Computed values

dinitrogen oxide (space group Pnma); r²SCAN+rVV10; theoretical density 1.68 g/cm^3; energy above the lowest-energy combination of other phases 191 meV per atom; atomization energy per atom 4.08 eV/atom; vs experimental value: N2O (solid, Pa-3): density 1.605 g/cm³ (78 K)
chalcopyrite TlCuSe2; r²SCAN+rVV10; signed spin polarisation of the current (majority +, minority −) 0.00 %; r.m.s. velocity on the Fermi surface 2.24 10⁵ m/s; min. plasma freq. over all directions 0.23 eV; a-axis plasma frequency 0.28 eV; plasma frequency for light polarized along b 0.28 eV; plasma frequency ωp along c 0.23 eV
nickel orthogermanate (space group Fd-3m); r²SCAN+U+rVV10; formation energy from the elements -1.58 eV/atom
MgTa2O6 (space group Pc); r²SCAN+U; shear modulus μ 80 GPa; elastic modulus (E) 199 GPa
O6 Sn3 W1 (space group R-3); a fit to the RPA's screening (on r²SCAN's bands); range-separation parameter of the model dielectric function 1.28 Å⁻¹
Si1 V2 (space group Pnma); r²SCAN, for the best-conducting or the mean polarisation (remark: above a zero of ε1 at 0.17 eV that is too damped to count); lowest plasmon energy ħω_p (highest-conductivity or averaged polarization) 20.99 eV
zinc-blende beryllium monoxide; DFT-r2SCAN; formation energy from the elements -2.96 eV/atom; vs experimental value: BeO (bromellite, P63mc): formation enthalpy -609.4 kJ/mol, or -3.158 eV/atom (298.15 K)
MgCdZn2Te4 (space group I-42m); AMSET (r²SCAN's bands fitted to HSE06's, with spin-orbit coupling); Fröhlich scattering fraction for electrons in the impurity-free crystal at room temperature 97 %; n-type power factor anisotropy at room temperature (AMSET, best-axis peak over worst-axis value at the same doping) 1.1; n-type PF_max at room temperature (AMSET, best axis) 6.6 μW/(cm K²); electrical conductivity at an electron concentration of 10¹⁹ cm⁻³ and 300 K (AMSET) 620 S/cm; AMSET-calculated mobility at room temperature for an electron concentration of 10¹⁹ cm⁻³ 387 cm²/(V s)
wolframite-type scandium orthotantalate; DFT-r2SCAN (remark: without LO-TO splitting); ω_max(Γ) 828 cm-1
Ag5 Al2 Mg1 (space group Immm); DFT-r2SCAN; signed spin polarisation of the current (majority +, minority −) 0.00 %; min. plasma freq. over all directions 5.90 eV; ωp (maximum over directions) 7.19 eV; electron mean free path–resistivity product λρ_0 11.9 10⁻¹⁶ Ω m²; resistivity–mean free path product along the most favorable axis 10.2 10⁻¹⁶ Ω m²; (ρλ)_max (worst axis) 13.1 10⁻¹⁶ Ω m²
zircon-type yttrium vanadate; DFT-r2SCAN; κph,a (300 K, r2SCAN BTE) 8.07 W/mK; lattice thermal conductivity along the b axis at room temperature (BTE, r2SCAN) 8.07 W/mK; κL,c(300 K) from DFT (r2SCAN) + phonon BTE 11.46 W/mK; r2SCAN BTE mean free path Λ50 at 50% thermal conductivity accumulation at room temperature 24.9 nm; isotopically pure average lattice thermal conductivity at room temperature (r2SCAN, BTE) 9.21 W/mK; proportion of heat-carrying phonon scattering due to four-phonon interactions in an r2SCAN BTE calculation at room temperature 8.2 %; vs experimental value: thermal conductivity 8.9 W/(m K) (in the basal plane, 295 K, quasi-one-dimensional flash method), thermal conductivity 9.5 W/(m K) (single crystal, along c, undoped, approximate literature average)
Ba2 F6 O1 Ti1 (space group Cc); r²SCAN+U+rVV10; compression modulus 68 GPa